Cu₂TlCsO₂ (Pmn2₁)
functional: r2SCAN+U
volumetric mass density: 6.11 g cm⁻³
energy above the convex hull of competing phases: 46 meV/atom

CuLiO₂ (C2/m), temperature: 300
functional: Boltzmann equation in the hybrid HSE06
mean fractional phonon linewidth ⟨Γ/ω⟩ at room temperature from HSE06: 9.0 %

ZrSe₃ (P2₁/m)
functional: HSE06 with spin-orbit coupling where it matters, at 300 K
n-type DOS effective mass m_d* at the HSE06 level: 1.12 m_e

PaSn4 (I4/m)
functional: DFT (r2SCAN)
shear modulus μ: 30 GPa
Young's modulus: 78 GPa

Zr₂CO (I4₁/amd)
functional: DFT (r2SCAN)
calculated VBM–CBM gap: 0.00 eV

Bi6SeO12 (R-3)
functional: DFT (r2SCAN)
compression modulus: 77 GPa

MgTiB4 (P6/mmm), spin-orbit: if heavy
functional: DFT (r2SCAN)
300 K resistivity of 8-nm-wide square nanowires from r2SCAN, corrected for spin-orbit interaction where applicable: 18.4 micro-ohm cm

AlBeRbAsP (Imm2), temperature: 300
functional: Boltzmann equation in PET-MAD, on a structure that the potential relaxed and DFT didn't
off-diagonal share of the lattice thermal conductivity at room temperature in an MLIP-based BTE calculation: 2.31 %
fractional four-phonon scattering rate Γ_4/Γ_tot of heat-carrying phonons at room temperature from the Boltzmann transport equation (BTE) using an ML interatomic potential: 14.6 %
phonon mean free path at which the normalized cumulative κ_L reaches 0.5 (BTE with an MLFF, T = 300 K): 14.4 nm
lattice contribution to the a-axis thermal conductivity at room temperature (MLFF + BTE): 4.09 W m⁻¹ K⁻¹
lattice thermal conductivity κ_b at room temperature from BTE calculations with an ML potential: 4.75 W m⁻¹ K⁻¹
c-axis κ_lat at room temperature from Boltzmann transport with a machine-learned force field: 1.52 W m⁻¹ K⁻¹

MgSe₂ (Pnnm), temperature: 300
functional: hybrid DFT (HSE06)
component of the lattice thermal conductivity tensor along c at room temperature (DFT-HSE06, BTE): 8.36 W m⁻¹ K⁻¹

Sn₃CoTc₂Pa₃ (P6̄2m)
functional: DFT (r2SCAN)
volumetric mass density: 11.73 g cm⁻³
energy above the convex hull of competing phases: 49 meV/atom
cohesive energy: 5.50 eV atom⁻¹
density of states at the Fermi level: 0.58 per eV per atom

Tl2LuSc5Te10 (C2/m), (100) surface
functional: DFT (r2SCAN)
surface energy σ: 0.26 J m⁻²

V4NiB4 (Immm)
functional: DFT (PBEsol)
shear modulus μ: 198 GPa
Young's modulus: 480 GPa

HfSiOTe₃ (Cmmm)
functional: DFT (r2SCAN)
compression modulus: 44 GPa

Li₃Se₄ (C2), gap: own, wavelength: 193, period: 100, width: 30, height: 150
functional: Meep, on r2SCAN+rVV10
WGP ER (λ = 193 nm): 38.3 dB
TM transmittance of the wire-grid polarizer at 193 nm: 26 %

IrPtSb3 (R-3), (01-12) surface
functional: DFT (r2SCAN)
surface energy σ: 0.75 J m⁻²

VLiO₃ (R3c)
functional: r2SCAN+rVV10
calculated VBM–CBM gap: 2.70 eV
expt.: VLiO3 (C2/c): band gap 3.1 eV (powder, 295 K, diffuse reflectance)